Computed values

| compound | symmetry | system | experiment | method | remark | result |
|---|---|---|---|---|---|---|
| Al6Se7 | P21/m | +2% biaxial strain in the (100) plane | - | DFT (PBE) | - | lattice parameter a 8.778 Å; cell parameter along the b axis 3.900 Å; lattice parameter c 17.21 Å; crystal density 4.094 g/cm3; mean nearest-neighbour distance 2.555 Å; shortest Se nearest-neighbour distance 2.475 Å |
| tetragonal MnFePtNi9 | No. 99 | (110)-plane biaxial strain: -0.8% | - | MACE-MPA-0 (machine-learned potential) | - | V/N 11.5 Å^3/atom |
| Rb2ZnNiCl6 | P-3m1 | - | - | DFT (PBEsol) | - | magnetic moment per atom 0.20 μ_B/atom |
| monoclinic VPtTe4 | No. 10 | (001)-plane biaxial strain: +2% | - | DFT-LDA | - | magnetic moment per atom 0.26 μ_B/atom |
| Mg3CdZn2S6 | Pm | - | - | vdW-DF-cx | - | mh* (harmonic average over directions) 0.574 mₑ |
| tetragonal Ru2Si3 | - | - | volume 13.47 Å³/atom (diffraction) | PET-OMat-S+D3(BJ) (machine-learned potential) | - | V/N 13.6 Å^3/atom |
| WAsBr | P-6m2 | - | - | PBE+D3(BJ) | - | V/N 19.5 Å^3/atom |
| hexagonal CdS | No. 186 | in the CdSe lattice | unstrained CdS (P63mc): band gap 2.42 eV | DFT (PBE) | - | theoretical band gap 0.78 eV |
| monoclinic ordered Sn0.25Ge0.75Se0.5Te0.5 | No. 6 | - | - | rev-vdW-DF2 | - | formation energy from the elements -0.20 eV/atom |
| Pb2FeNbO6 | Pmm2 | spins alternating (100) planes | PbFe0.5Nb0.5O3 (alloy, rhombohedral perovskite, R3): ordered moment 2.55 μB (polycrystal, for Fe, 4.2 K, neutron diffraction) | DFT (PBEsol) | - | largest local magnetic moment (spin contribution) 3.749 μ_B |
| trigonal KAgBr2 | No. 164 | - | - | DFT (PBE) | - | crystal density 4.181 g/cm3; mean nearest-neighbour distance 3.050 Å; lattice parameter a 4.359 Å; lattice parameter c 7.405 Å; average distance from the Ag site to its 6 nearest neighbors 2.968 Å |
| BaLuAl4Ge4 | P2/m | - | - | SevenNet-0 (machine-learned potential) | - | compression modulus 56 GPa |
| CrTi2ZrN4 | P2/m | - | - | DFT (PBE) | doubtful: it includes the strain energy of another functional's geometry | formation energy from the elements -1.32 eV/atom |
| rhombohedral Sn3HfO8 | No. 148 | - | - | DFT (PBEsol) | doubtful: it includes the strain energy of another functional's geometry | formation energy from the elements -2.08 eV/atom |
| tetragonal CdSnO2 | No. 99 | - | - | r2SCAN+rVV10 | - | V/N 16.6 Å^3/atom |
| InGa3Se3S | P3m1 | +2% biaxial strain in the (0001) plane | - | PBE+D3(BJ) | - | V/N 25.5 Å^3/atom |
| Sb2SeTe2 | R3m | - | - | rev-vdW-DF2 | - | formation energy from the elements -0.16 eV/atom |
| Ru3CoAl6 | P3m1 | -0.5% uniaxial strain along [1-100] | - | DFT (PBEsol) | - | lattice parameter a 4.115 Å; lattice parameter c 10.04 Å; crystal density 5.891 g/cm3; mean nearest-neighbour distance 2.469 Å; shortest Ru nearest-neighbour distance 2.463 Å; distance from Ru to its farthest first-shell neighbor 2.845 Å |
| La-123 (Ba2LaCu3O7) | - | - | - | DFT (PBEsol) | - | V/N 13.5 Å^3/atom |
| monoclinic ordered In0.5Ga0.5P0.5Sb0.5 | No. 8 | - | - | DFT-LDA | doubtful | mean density of states in a window of roughly ±0.2 eV centred on EF 0.077 states/eV per atom |
| monoclinic ordered In0.5Al0.25Ga0.25P0.75As0.25 | No. 8 | - | - | PBEsol+D3(BJ) | doubtful: it includes the strain energy of another functional's geometry | formation energy from the elements -0.25 eV/atom |
| orthorhombic KScPb2O6 | No. 38 | pressurized to 4 GPa | - | r2SCAN meta-GGA | - | distance from Pb to its farthest first-shell neighbor 2.211 Å; volumetric strain -3.770 % |
| cubic TaN | - | - | TaN (P6/mmm): volume 11.31 Å³/atom (diffraction) | DFT-LDA | - | V/N 10.2 Å^3/atom |
| trigonal IrCu2 | No. 164 | (0001) biaxial strain, ε∥ = -4.5%, ε⊥ = 0 | - | DFT (PBE) | - | mean nearest-neighbour distance 2.505 Å; shortest Cu nearest-neighbour distance 2.486 Å; distance from Cu to its farthest first-shell neighbor 2.636 Å |